Calculated properties

We ran r2SCAN on LuLa3O (Pm-3m) and found that its volume is 27.5 Å^3/atom.
When orthorhombic ordered Si0.5Ge0.5O2 (P2221, orthorhombic) (superlattice period 2 + 2) is calculated with PBEsol, the volume is 15.5 Å^3/atom.
When tetragonal WIr2Pt2 (P4/n, tetragonal) (superlattice period 2 + 2) is calculated with PBEsol, the volume is 14.7 Å^3/atom.
When orthorhombic Nb3Ru (Cmcm, orthorhombic) is calculated with PET-OMAD-S (machine-learned potential), the volume is 16.4 Å^3/atom.
We ran PET-MAD-S 1.6 (machine-learned potential) on monoclinic BaLaCuS3 (P21/m, monoclinic) and found that its volume is 26.4 Å^3/atom.
When trigonal ordered Cs0.5Rb0.5ZnP (P-3m1, trigonal) is calculated with PBEsol, the volume is 26.3 Å^3/atom.
When trigonal ordered CdSe0.5S0.5 (P3m1, trigonal) (superlattice period 2 + 2) is calculated with Stillinger-Weber (force field), the volume is 26.2 Å^3/atom.
We ran PBEsol+D3 on cubic Zn2C (Fm-3m, cubic) and found that its volume is 11.1 Å^3/atom.
When PtGeO (Pca21) is calculated with HSE06, the volume is 13.8 Å^3/atom.
We ran MACE-MPA-0 (machine-learned potential) on orthorhombic Mn10FeCo (Cmmm, orthorhombic) (superlattice period 2 + 2) and found that its volume is 11.0 Å^3/atom.
When monoclinic Ni3Pd3Sn2 (P21/m, monoclinic) (superlattice period 2 + 2) is calculated with PBEsol, the volume is 14.2 Å^3/atom.
We ran r2SCAN on orthorhombic ordered Mo0.5W0.5Ge2 (Cmme, orthorhombic) (superlattice period 2 + 2) and found that its volume is 15.1 Å^3/atom.
When tetragonal ordered Cr2Mn3Al0.5In0.5 (P4/mmm, tetragonal) (superlattice period 1 + 1) is calculated with PBEsol, the volume is 11.7 Å^3/atom.
We ran PBEsol on cubic Cr2P (Fm-3m, cubic) and found that its volume is 13.0 Å^3/atom. When Cr2P (Imm2) is measured, the volume is 12.10 Å³/atom (diffraction).
We ran PET-OMat-S (machine-learned potential) on monoclinic ordered Cu2GeTe0.5S0.5Se2 (Cm, monoclinic) (superlattice period 2 + 2) and found that its volume is 22.5 Å^3/atom.
We ran SCAN on rhombohedral NaTaO3 (R3c, rhombohedral) and found that its volume is 11.8 Å^3/atom. Experimentally, NaTaO3 (Pnma) has a volume of 12.54 Å³/atom (diffraction).